Computed values

Compound  Symmetry  System  experiment  Theory  Remark  Result
Ni3Sn4  C2/m  -1% uniaxial strain along [001]  Ni3Sn4 (C2/m): a = 12.214, b = 4.06, c = 5.219 Å (diffraction, on the paper's own axes); unstrained Ni3Sn4 (C2/m): density 8.65 g/cm³ (298 K)  PBEsol  -  lattice constant a 12.14 Å; lattice constant b 4.049 Å; lattice constant c 5.136 Å; density 8.868 g/cm³; mean distance to the nearest neighbour 2.564 Å; shortest distance from Ni to its first shell of neighbours 2.514 Å
InMnF4  P-43m  -  -  CHGNet 0.3.0 (machine-learned potential)  not the ground state  volume 18.9 Å³ per atom
In2GaAl3As6  Cm  +1% biaxial strain in the (010) plane  -  SevenNet-l3i5 (machine-learned potential)  -  volume 25.9 Å³ per atom
L12 Ag3Au  -  -  -  PBEsol  -  lowest optical phonon at the zone centre (negative if imaginary) 104.2 cm⁻¹
CrNbN2  Imma  -  -  PBEsol  -  density of states within about 0.4 eV of the Fermi level 0.503 states/eV per atom; spin polarisation near the Fermi level 12.90 %; shear modulus (Hill average) 136.4 GPa; Young's modulus (Hill average) 355.1 GPa; largest spin moment on one atom 2.041 μB; energy relative to the P4/mmm order 10.39 meV/atom
TaP  P-6m2  -1.5% biaxial strain in the (11-20) plane  -  PBE  -  volume 15.6 Å³ per atom
Mn2PtNi5  P4/mmm  -2% uniaxial strain along [100]  -  PBEsol  -  volume 11.4 Å³ per atom
Ga5P2As3  Imm2  +1% uniaxial strain along [010]  unstrained GaAs0.6P0.4 (alloy, F-43m): band gap 1.91 eV (300 K)  HSE06@PBE  -  calculated band gap 1.74 eV
ZrTiSe2Te2  P2/m  -2.4% biaxial strain in the (001) plane, other dimensions held  -  PBE+D3(BJ)  -  mean distance to the nearest neighbour 2.646 Å; shortest distance from Se to its first shell of neighbours 2.583 Å; longest distance from Se to its first shell of neighbours 2.647 Å
MgSnS2  -  sheet, +4% uniaxial strain along a shortest lattice vector, other dimensions held  -  PBE+rVV10L  doubtful  electron affinity 4.77 eV
La2NiSnO6  P21/c  +1.5% biaxial strain in the (001) plane, other dimensions held  -  PBE  -  largest spin moment on one atom 1.553 μB; energy relative to the unstrained cell 5.659 meV/atom; mean in-plane stress, positive in tension 4.407 GPa
NbNiGe2Si2  F222  -  -  LDA  doubtful: it includes the strain energy of another functional's geometry  formation energy -0.07 eV per atom
PbSn4SeTe4  I4/mmm  +2% biaxial strain in the (001) plane, other dimensions held  -  PBEsol  -  mean distance to the nearest neighbour 3.097 Å; shortest distance from Se to its first shell of neighbours 2.998 Å; longest distance from Se to its first shell of neighbours 3.187 Å
CaPbTi2O6  Pmm2  on the lattice of SrPbTi2O6  -  PBE0  -  calculated band gap 4.74 eV
alpha-alane (AlH3)  -  -0.8% biaxial strain in the (0001) plane  -  r2SCAN  -  electron effective mass 0.34 electron masses
K2TaNbO6  P4/mmm  +1.2% uniaxial strain along [001]  -  PET-OMat-S (machine-learned potential)  -  lowest optical phonon at the zone centre (negative if imaginary) -213.0 cm⁻¹
TaVC2  P-6m2  +2% uniaxial strain along [0001]  -  MS2  -  density of states within about 0.2 eV of the Fermi level 0.493 states/eV per atom
Be3ZnO4  Amm2  +2.25% uniaxial strain along [010]  -  PBE  -  hole mass (harmonic mean over directions) 1.335 m_e; energy relative to the unstrained cell 2.942 meV/atom; uniaxial stress, positive in tension 5.078 GPa
GaAl4Sb5  R3m  -  -  PBEsol  without LO-TO splitting  highest zone-center phonon 325 cm⁻¹
NaTlI2  P4/mmm  -  -  r2SCAN  -  calculated band gap 2.57 eV
cubic perovskite SrTiO3  -  -  shear modulus 116.78 GPa (perovskite, 298 K, Hill average of single-crystal elastic constants, ultrasonic pulse), Young's modulus 285 GPa, C11 316 GPa (cubic perovskite), C12 103 GPa (cubic perovskite, 298 K), C44 123.5 GPa (cubic perovskite, single crystal, 295 K)  LDA  -  shear modulus (Hill average) 125.2 GPa; Young's modulus (Hill average) 310.8 GPa; elastic constant C11 382.1 GPa; elastic constant C12 109.8 GPa; elastic constant C44 118.3 GPa
ferroelectric orthorhombic HfO2  -  +1% biaxial strain in the (001) plane  unstrained HfO2 (tetragonal, P42/nmc): density 10 g/cm³  PBE  -  lattice constant a 5.320 Å; lattice constant b 5.098 Å; lattice constant c 5.052 Å; density 10.20 g/cm³; mean distance to the nearest neighbour 2.073 Å; shortest distance from Hf to its first shell of neighbours 2.047 Å
LiCO2  P2_1/c  -  -  r2SCAN  doubtful  electron effective mass 2.59 electron masses
fcc Au  -  -  C44 42 GPa (cubic, single crystal, 296.5 K), Poisson's ratio 0.42, longitudinal speed of sound 3.24 km/s (approximate), transverse speed of sound 1.2 km/s (polycrystal, 295 K), Debye temperature 164 K (calorimetric, low temperature)  TPSS  -  elastic constant C44 41.17 GPa; Poisson's ratio (Hill average) 0.427; longitudinal speed of sound in a polycrystal 3.375 km/s; transverse speed of sound in a polycrystal 1.205 km/s; elastic Debye temperature 157.1 K